compound	symmetry	system	method	remark	result	experimental value
InSbSeTe₂	-	2D sheet, in-plane strain: -1%, biaxial	DFT (PBE)	-	E_strain 1.900 meV per atom; mean in-plane 2D stress (positive = tensile) -0.813 N/m	-
orthorhombic YScGaN₃	Imm2, orthorhombic	-	DFT (PBEsol)	without LO-TO splitting	highest Γ-point phonon frequency 579 cm⁻¹	-
CsCl-type CoSi	Pm-3m	+2.4% biaxial strain in the (111) plane	DFT (PBE)	-	near-Fermi-level density of states (DOS, window half-width ≈ 0.2 eV) 0.830 states/eV per atom; average Fermi velocity 2.466 10⁵ m/s; electron spin polarization in an energy window around EF -58.36 %; maximum site-projected spin moment 0.615 Bohr magnetons; E_strain 10.42 meV per atom; average of the two in-plane principal stresses (tension taken as positive) 6.530 GPa	-
orthorhombic Co₂Ru₃Al₅	Cmmm, orthorhombic	-	PET-OMat-S (machine-learned potential)	-	Voigt–Reuss–Hill shear modulus 104.5 GPa; polycrystalline Young's modulus (Hill) 263.9 GPa	-
tetragonal AlVSe₄	I4̄, tetragonal	biaxially strained by +1.2% in the (001) plane	DFT (PBEsol)	-	a 5.519 Å; c-axis lattice parameter 10.04 Å; ρ 4.277 g cm⁻³; mean NN distance 2.303 Å; minimum distance from Se to its nearest neighbors 2.282 Å; longest Se bond length in the first coordination shell 2.412 Å	-
cubic perovskite CaSnO3	Pm-3m	-	DFT (r2SCAN)	-	volume per atom 13.0 A^3/atom	volume 10.97 Å³/atom (diffraction)
trigonal CaZn₂S₂Se	P3m1, trigonal	-	DFT (PBE)	-	calculated lowest direct bandgap 1.711 eV	-
ZrSnS₄	-	2D sheet, +2.4% in-plane uniaxial strain perpendicular to the shortest lattice vector	DFT (r2SCAN)	-	ionization energy 6.90 eV	-
LaRu3Pb2	P6/mmm	-	DFT (PBE)	-	near-Fermi-level density of states (DOS, window half-width ≈ 0.2 eV) 1.067 states/eV per atom; electron spin polarization in an energy window around EF -16.12 %; maximum site-projected spin moment 0.277 Bohr magnetons	-
hexagonal BeLa₂Sb₂S	P6̄m2, hexagonal	-	PET-OMat-S (machine-learned potential)	without LO-TO splitting	highest Γ-point phonon frequency 740 cm⁻¹	-
trigonal SnPt₂S₆	P3̄1m, trigonal	biaxially strained by +2% in the (0001) plane	PBE+D3(BJ)	-	a 6.329 Å; c-axis lattice parameter 5.292 Å; ρ 6.342 g cm⁻³; mean NN distance 2.430 Å; minimum distance from Sn to its nearest neighbors 2.580 Å; longest Sn bond length in the first coordination shell 2.580 Å	-
cubic Co₃ZnC	Pm3̄m, cubic	-	DFT (PBEsol)	-	volume per atom 10.0 A^3/atom	-
SrHF	F-43m	-	DFT (PBEsol)	-	min. optical phonon freq. at Γ (imag. as negative) 221.7 cm⁻¹; ⟨ε∞⟩ 2.827; orientationally averaged refractive index in the long-wavelength limit 1.681; ne − no 0.000	-
tetragonal Cu₂HgSnSe₄	I4̄, tetragonal	-	SevenNet-l3i5 (machine-learned potential)	without LO-TO splitting	highest Γ-point phonon frequency 198 cm⁻¹	-
Ge3Si7	Cm	+2% biaxial strain in the (100) plane, other dimensions held	DFT (PBE)	-	conduction-band effective mass 0.26 mₑ	-
tetragonal B₂NAs	P4̄m2, tetragonal	-	HSEsol	-	calculated band-gap energy 0.65 eV	-
monoclinic MgCd₂CoO₄	Cm, monoclinic	-	DFT (r2SCAN)	-	near-Fermi-level density of states (DOS, window half-width ≈ 0.4 eV) 0.269 states/eV per atom; maximum site-projected spin moment 2.397 Bohr magnetons	-
alpha-Si₃N₄	-	+3% biaxial strain parallel to (0001), zero out-of-plane strain	GFN1-xTB (tight binding)	-	calculated band-gap energy 4.64 eV	unstrained Si3N4 (P31c): optical gap 5.6 eV (powder, diffuse reflectance edge)
orthorhombic ordered Ta₀.₅Nb₀.₅	Cmmm, orthorhombic	fixed TaMo cell	PET-OMat-S (machine-learned potential)	-	compression modulus 241 GPa	-
paraelectric LiNbO3	R-3c	at 3 GPa	DFT (PBEsol)	-	volume per atom 10.4 A^3/atom	LiNbO3 (R-3c) at ambient pressure: volume 10.29 Å³/atom (diffraction)
ZrSe₂	-	2D sheet	DFT (PBEsol)	-	orientationally averaged effective hole mass (harmonic average) 0.162 mₑ	-
Ga2TeSe	P3m1	-	rev-vdW-DF2	-	Voigt–Reuss–Hill shear modulus 17.29 GPa; polycrystalline Young's modulus (Hill) 42.71 GPa; C11 77.74 GPa; C12 20.46 GPa; C13 10.69 GPa	-
hexagonal VNbSe₄	P6̄m2, hexagonal	-	PBE+D3(BJ)	-	magnetic moment 0.17 Bohr magnetons per atom	-
cubic Ni₂MnGa	Fm3̄m, cubic	-	MACE-MPA-0 (machine-learned potential)	-	compression modulus 159 GPa	bulk modulus 133 GPa